Computed values

- MgSiO3 (Cm): LAK volume per atom 10.3 Å^3/atom [observed: MgSiO3 (Pbca): volume 10.43 Å³/atom (diffraction)]
- LiSnNO (Pca2_1): PBEsol calculated E_g (direct) 1.500 eV
- GeSi11 (P-4m2), (001) in-plane biaxial strain of +3.6%, no out-of-plane cell relaxation: LDA (remark: doubtful: the gap is so narrow that the bands may be inverted) average electron effective mass 0.27 mₑ
- B2 ScRu (Pm-3m), -3.6% uniaxial strain along [001]: WC average DOS within approximately ±0.2 eV of the Fermi level 0.878 states/eV per atom, ⟨v_F⟩ 5.295 10⁵ m/s, energy relative to the unstrained structure 14.83 meV per atom, stress along the uniaxial loading direction (positive for tension) -8.491 GPa
- 1T-NbSe2 (P-3m1), -1.5% (0001) biaxial strain: PBE+D3(BJ) out-of-plane strain normal to (0001) 0.762 %
- Hf3Si3As8 (Imm2): r2SCAN mass per unit volume 6.515 g/cm3, average distance from each atom to its closest neighbor 2.465 Å, unit-cell parameter a 7.394 Å, unit-cell parameter b 8.044 Å, unit cell dimension c 10.45 Å, d_avg (As site to first-shell neighbours) 2.593 Å
- BaSrSi4 (I-4m2), +0.75% biaxial strain in the (001) plane: PBE average DOS within approximately ±0.2 eV of the Fermi level 0.301 states/eV per atom
- In2GaAlS5O (Cm): WC (remark: doubtful: it includes the strain energy of another functional's geometry) formation energy per atom -0.85 eV atom⁻¹
- tetragonal GeO2, -3% (001) biaxial strain: PBEsol (remark: doubtful: it includes the strain energy of another functional's geometry) energy relative to the unstrained structure 2.098 meV per atom
- ReO3-type WO3, uniaxial strain ∥ [001]: -4.5%, transverse dimensions constant: PBEsol calculated E_g (direct) 1.587 eV [observed: unstrained WO3 (P21/c): smallest direct gap 3.5 eV (direct optical gap, photoelectrochemical)]
- marcasite-type RuP2: GW (G0W0@LDA) (remark: doubtful: the step to a band edge, which was taken from another method's bands, may not hold here) calculated energy band gap 0.64 eV [observed: optical gap 1.0 eV (ceramic, 298 K, approximate, sintered, diffuse reflectance)]
- SbVSe4, sheet, +1.6% uniaxial strain in its plane, at right angles to a shortest lattice vector: MACE-MPA-0 (machine-learned potential) energy relative to the unstrained structure 1.379 meV per atom, in-plane uniaxial stress (+ tensile, − compressive) 0.673 N/m
- Pb4SSe3 (P4/mmm): SevenNet-l3i5 (machine-learned potential) volume per atom 29.3 Å^3/atom
- ordered Cs0.5Na1.5S (C2/m): PBEsol (remark: without LO-TO splitting) highest Γ-point phonon frequency 261 cm^-1
- NiCu5 (C2/m): TPSS average DOS within approximately ±0.2 eV of the Fermi level 0.411 states/eV per atom
- anatase TiO2: PBEsol volume per atom 11.3 Å^3/atom [observed: volume 11.36 Å³/atom (diffraction)]
- Li2FeTe2 (P-4m2), +0.5% biaxial strain in the (001) plane: PBE (remark: not the ground state; doubtful) average DOS within approximately ±0.2 eV of the Fermi level 0.829 states/eV per atom
- ordered Zr0.5Ti0.5O2 (P-4m2): PBEsol (remark: doubtful: it includes the strain energy of another functional's geometry) formation energy per atom -3.21 eV atom⁻¹ [observed: ZrTiO4 (Pbcn): formation enthalpy -2024.1 kJ/mol (298 K)]
- PbRuO3Se (Amm2): PBE magnetic moment per atom 0.21 μB per atom
- LaAgOS (P3m1), uniaxial strain ∥ [1-100]: +3.6%, transverse dimensions constant: PBE calculated E_g (direct) 0.344 eV
- Fe3Ni4Hg (Pmmm), +1.6% (001) biaxial strain: PBE maximum distance from Fe to its first-shell neighbors 2.742 Å, out-of-plane strain normal to (001) -2.186 %
- cubic BaF2 (Fm-3m): PBE (remark: doubtful) unit-cell parameter a 6.283 Å [observed: a = 6.2 Å (298 K)]
- Al2InN3 (I4/mmm): LDA calculated energy band gap 1.97 eV
- ScGaO3 (R32), -1.2% biaxial strain in the (0001) plane: PBE lowest optical phonon frequency at Γ (imaginary shown as negative) 160.6 cm^-1
- ordered Sb2Se0.5Te2.5, sheet: PBE0@PBE electron affinity χ 3.99 eV
- ZrTi2 (P6/mmm): PBEsol (remark: without LO-TO splitting) highest Γ-point phonon frequency 190 cm^-1
- ordered YSc2.5Ga0.5N4 (P4/mmm): r2SCAN average electron effective mass 0.27 mₑ
- TaPI (P-6m2), P-6m2 order with 5% unlike pairs: LDA average DOS within approximately ±0.4 eV of the Fermi level 0.549 states/eV per atom
- MnNi3O4 (P2/m), -1% (001) biaxial strain: PBEsol unit-cell parameter a 2.944 Å, unit-cell parameter b 5.813 Å, unit cell dimension c 4.203 Å, mass per unit volume 6.810 g/cm3, average distance from each atom to its closest neighbor 2.062 Å, minimum first-shell distance around O 2.055 Å
- Sr2HfPbO6 (P4/m): MACE-MPA-0 (machine-learned potential) elastic modulus C44 76.25 GPa, Poisson's ratio (Hill) 0.262, longitudinal wave velocity of the polycrystalline aggregate 5.595 km/s, v_t (polycrystal) 3.179 km/s, Debye temperature from elastic wave velocities 430.4 K
- ordered Sn0.25Ge0.75 (P6_3mc), uniaxial strain ∥ [0001]: -1.5%: GFN1-xTB (tight binding) energy relative to the unstrained structure 1.693 meV per atom, stress along the uniaxial loading direction (positive for tension) -1.375 GPa
- ordered Sn0.5Ge0.5O2 (Cmmm), +2% (001) biaxial strain: WC calculated energy band gap 0.41 eV